Computed values

* ScYTi2O6 (R32), 4.5 GPa: DFT (PBEsol) total magnetic moment per atom 0.18 μB per atom
* La3AlO6 (Cm): DFT (r2SCAN) formation enthalpy -3.56 eV per atom
* HfVO4 (Pmn21): DFT (LDA) (remark: doubtful) electronic DOS in a window of about ±0.4 eV centered on the Fermi energy 0.436 states/eV per atom, maximum site-projected spin moment 0.882 Bohr magnetons, energy relative to the I-4m2 phase -0.03 meV per atom
* TlGaSeTe (P4mm), 2 GPa: PET-OMAD-S (machine-learned potential) average volume per atom 23.7 A^3/atom
* PtOTe (P3m1): DFT (PBEsol) lattice constant a 3.628 Å, cell parameter along the c axis 4.204 Å, crystallographic density Dx 11.73 g/cm^3, average nearest-neighbor distance ⟨dNN⟩ 2.402 Å
* MgCd2ZnO4 (P3m1), (11-20) plane strained biaxially by -0.5%: DFT (PBE) average volume per atom 14.5 A^3/atom
* Li3La (Fm-3m): DFT (PBEsol) average volume per atom 25.4 A^3/atom
* Al5Ga3Te4Se4, ultrathin sheet, under an in-plane biaxial strain of +0.8%: DFT (PBEsol) average nearest-neighbor distance ⟨dNN⟩ 2.527 Å, separation of the outermost nuclei along the surface normal 4.955 Å, shortest bond length from Al to its first coordination sphere 2.482 Å, maximum first-shell Al–neighbour separation r_max 2.637 Å
* Tl3AsSe2S (Cm), -0.8% axial strain in the [001] direction: DFT (PBE) lattice constant a 7.873 Å, unit-cell parameter b 10.09 Å, cell parameter along the c axis 6.320 Å, crystallographic density Dx 6.712 g/cm^3, average nearest-neighbor distance ⟨dNN⟩ 2.641 Å, shortest bond length from Tl to its first coordination sphere 3.017 Å
* MnPtGe (P63/mmc), spin-polarized, FM: DFT (PBEsol) total magnetic moment per atom 1.21 μB per atom; vs expt.: MnPtGe (P-62c): saturation moment per atom 1.1 μB (powder, 1.8 K, SQUID magnetometry)
* PbCd5Se6 (P3m1), (0001) plane strained biaxially by -1.2%: HSE06@PBE calculated Eg 1.45 eV
* GeSiN2O (P21), (010) plane strained biaxially by +1.5%: HSE06@PBE calculated Eg (direct) 5.157 eV
* half-Heusler MnPdSb: DFT (PBEsol) electronic DOS in a window of about ±0.2 eV centered on the Fermi energy 0.275 states/eV per atom, Fermi velocity averaged over the Fermi surface 7.927 10⁵ m/s, spin polarization around the Fermi energy 61.78 %, shear modulus (VRH average) 25.71 GPa, Young's modulus (Voigt–Reuss–Hill average) 71.65 GPa, elastic constant C11 132.6 GPa
* Cd2AsCl (P3m1), (0001) plane strained biaxially by -2.4%: DFT (PBE) mean in-plane stress (negative in compression) -2.033 GPa
* WTi2VO8 (C222), +3.6% axial strain in the [010] direction: DFT (PBEsol) electronic DOS in a window of about ±0.4 eV centered on the Fermi energy 0.542 states/eV per atom, spin polarization around the Fermi energy 52.79 %, maximum site-projected spin moment 1.672 Bohr magnetons, strain energy Es 1.301 meV per atom, uniaxial tensile stress (negative in compression) 1.267 GPa
* RuNbN2 (P4/mmm): SevenNet-l3i5 (machine-learned potential) (remark: without LO-TO splitting) highest optical phonon frequency at Γ 300 1/cm
* NbMo2N3 (P-3m1): DFT (PBE) electronic DOS in a window of about ±0.4 eV centered on the Fermi energy 0.443 states/eV per atom
* Mg4TeSe3 (P-43m): DFT (r2SCAN) calculated Eg 2.69 eV
* delta-MoN (P63mc), (0001) plane strained biaxially by -2%: MACE-MPA-0 (machine-learned potential) (remark: doubtful) average volume per atom 9.7 A^3/atom; vs expt.: unstrained MoN (P63mc): volume 10.01 Å³/atom (diffraction)
* GaAl5N6 (R32): HSE06@PBE calculated Eg 3.99 eV
* CaAgAs (P-62m): DFT (PBE) (remark: without LO-TO splitting) highest optical phonon frequency at Γ 226 1/cm
* InGaN2 (P-4m2), +1.5% axial strain in the [001] direction: GW (G0W0@PBE) calculated Eg (direct) 0.841 eV; vs expt.: In0.5Ga0.5N (alloy, wurtzite, P63mc): band gap 1.75 eV (film, 295 K, optical absorption)
* Ba2BiTaO6 (R-3): DFT (PBE) formation enthalpy -2.51 eV per atom
* Bi3SbSeTe5 (Pm), -1.6% axial strain in the [100] direction: PBE+D3(BJ) maximum first-shell Te–neighbour separation r_max 3.294 Å, average lateral strain 0.537 %